* V₃Al in No. 65: DFT-r2SCAN volume 13.7 Å³/atom
* Ca2O5I in C2: DFT-r2SCAN volumetric mass density 3.727 g cm⁻³, conventional-cell β 125.2 °, average Ca-site bond length (6 nearest neighbors) 2.391 angstrom
* NbC in No. 63: DFT-HSE06 volume 12.2 Å³/atom [experiment: NbC (Fm-3m): volume = 11.16 Å³/atom (diffraction)]
* Cd₂GeSiAs₄ in No. 121: DFT-r2SCAN volume 24.7 Å³/atom
* La₃Tl₃SeS₂Te₃ in No. 8: DFT-r2SCAN average distance from Se to its 3 nearest neighbors 3.024 angstrom, average distance from S to its 3 nearest neighbors 2.878 angstrom
* BaTaO₃ in No. 221: DFT-r2SCAN electronic density of states near the Fermi level (within about 0.2 eV) 0.236 states/eV per atom, Drude ħω_p (rms average over x, y and z) 4.876 eV, direction-averaged resistivity scaling figure of merit (ρ_0λ) 15.11 10⁻¹⁶ Ω m²
* TaCuSi₂ in No. 129, on the lattice of HfCuSi2: r2SCAN+SOC electronic density of states near the Fermi level (within about 0.2 eV) 0.222 states/eV per atom
* Cs2PtH4 in I4/mmm: v2-sregTM hole effective mass (harmonic mean over directions) 5.905 m_e